formula; space group; case; experiment; method; remark; result
ordered YTa₀.₅Nb₁.₅Ge₂; C222, No. 21; -; -; PET-OMat-S (machine-learned potential); -; formation energy -0.59 eV per atom
Mn₂PtPd; Pmmm, No. 47; -; -; AM05; "not the ground state; doubtful: it includes the strain energy of another functional's geometry"; formation energy -0.13 eV per atom
NbCrN; P4/nmm, No. 129; +1.6% biaxial strain in the (100) plane; -; r2SCAN; -; "density of states within about 0.2 eV of the Fermi level 0.365 states/eV per atom; energy relative to the unstrained cell 9.357 meV/atom; mean in-plane stress, positive in tension 8.405 GPa"
Zr₆Ge₂N; P3̄1m, No. 162; +2% biaxial strain in the (11-20) plane; -; PBEsol; -; "density of states within about 0.2 eV of the Fermi level 0.905 states/eV per atom; energy relative to the unstrained cell 5.829 meV/atom; mean in-plane stress, positive in tension 2.184 GPa"
Cd3ZnSSe3; P3m1; +1.5% uniaxial strain along [1-100], other dimensions held; -; PBEsol; -; "energy relative to the unstrained cell 1.021 meV/atom; uniaxial stress, positive in tension 1.084 GPa"
Cs₂MnF₄ (cesium tetrafluoromanganate(II)); Fmmm, No. 69; -; -; mBJ; -; calculated band gap 4.86 eV
TiMo₂Si₃C₆; P3m1, No. 156; -; -; rSCAN; doubtful: it includes the strain energy of another functional's geometry; formation energy -0.03 eV per atom
PdRu6; R-3m; -; -; HSE06; -; calculated band gap 0.00 eV
Zr₄NbN₄; I4/m, No. 87; -; -; r2SCAN; -; "elastic constant C33 458.5 GPa; elastic constant C44 119.2 GPa; Poisson's ratio (Hill average) 0.253; longitudinal speed of sound in a polycrystal 7.615 km/s; transverse speed of sound in a polycrystal 4.381 km/s; elastic Debye temperature 616.0 K"
Sc6SnGeS4; C2/m; +2% uniaxial strain along [010]; -; r2SCAN; -; "density of states within about 0.4 eV of the Fermi level 0.504 states/eV per atom; energy relative to the unstrained cell 2.499 meV/atom; uniaxial stress, positive in tension 1.833 GPa"
CuVO₃; Im3̄, No. 204; +1.6% biaxial strain in the (111) plane, other dimensions held; -; r2SCAN; -; "reflectance at 589 nm 24.41 %; refractive index at 589 nm 1.563; extinction coefficient at 589 nm 1.304; refractive index at 193 nm 1.709; extinction coefficient at 193 nm 1.182"
TiZn₇; Fm3̄m, No. 225; -; -; r2SCAN; -; density of states within about 0.4 eV of the Fermi level 0.519 states/eV per atom
AcInOS₂; P4/nmm, No. 129; -; -; PBEsol; -; electron effective mass 1.47 electron masses
Hf₅N₄; I4/m, No. 87; -3.6% biaxial strain in the (110) plane; -; r2SCAN; -; volume 12.2 Å³ per atom
FeSbTe; P2₁/c, No. 14; +1.5% uniaxial strain along [100]; -; PBEsol; -; volume 19.9 Å³ per atom
Nb8V; I4/mmm; -1.6% uniaxial strain along [001]; -; r2SCAN; -; volume 17.4 Å³ per atom
TlMnBr₃; Pm3̄m, No. 221; on the lattice of TlMnCl3; -; r2SCAN; doubtful; electron effective mass 0.43 electron masses
calcium ferrite-type CaAl₂O₄; -; -1.5% biaxial strain in the (001) plane; -; HSE06; -; calculated band gap 6.66 eV
Sc4RuAg3; P4/mmm; -; -; PBEsol; -; "density of states within about 0.2 eV of the Fermi level 0.782 states/eV per atom; shear modulus (Hill average) 39.28 GPa; Young's modulus (Hill average) 104.5 GPa; elastic constant C11 157.6 GPa; elastic constant C12 72.39 GPa; elastic constant C13 86.58 GPa"
KLaCl₄; P4/mmm, No. 123; -; -; BEEF-vdW; -; "shear modulus (Hill average) 12.71 GPa; Young's modulus (Hill average) 33.13 GPa; elastic constant C11 54.49 GPa; elastic constant C12 29.67 GPa; elastic constant C13 12.70 GPa"
Ti6Cd2C; Fm-3m; -; -; PBEsol; -; magnetic moment 0.11 μB per atom
CrPd₅Te; P4/mmm, No. 123; at 8 GPa; -; PBEsol; -; magnetic moment 0.00 μB per atom
BaNi₂Ga; P6₃/mmc, No. 194; -; -; PET-OMat-S (machine-learned potential); without LO-TO splitting; highest zone-center phonon 241 cm⁻¹
WC-type tantalum nitride; -; -3.6% biaxial strain in the (10-10) plane; unstrained TaN (P-6m2): volume 10.78 Å³/atom (diffraction); vdW-DF3-opt2; -; volume 10.2 Å³ per atom
Ba₂RuFeO₆; Fm3̄m, No. 225; +1.5% uniaxial strain along [111]; -; r2SCAN; -; magnetic moment 0.80 μB per atom
hexagonal GaTe; P63/mmc; at 6 GPa; GaTe (C2/m) at ambient pressure: volume 29.94 Å³/atom (diffraction); LDA; -; volume 25.7 Å³ per atom
Zr₂VSSe₅; P3m1, No. 156; -; -; r2SCAN+D3(BJ); -; formation energy -1.31 eV per atom
PdTa₂O₆; P4₂/mnm, No. 136; -; -; LDA; doubtful: it includes the strain energy of another functional's geometry; formation energy -2.48 eV per atom
CaZrIrAl; F4̄3m, No. 216; -; -; HSE06; -; formation energy -0.58 eV per atom
AuSb3O6; P2/m; -; -; PBEsol; -; volume 14.8 Å³ per atom
C₆H₂B₂Cl₂O₄; P1̄, No. 2; at 4 GPa; -; PBEsol+D3(BJ); doubtful; hole mass (harmonic mean over directions) 1.248 m_e
Nb₅AlC₂; P6̄m2, No. 187; on the lattice of Zr5AlC2; -; MN12-SX; -; density of states within about 0.2 eV of the Fermi level 0.591 states/eV per atom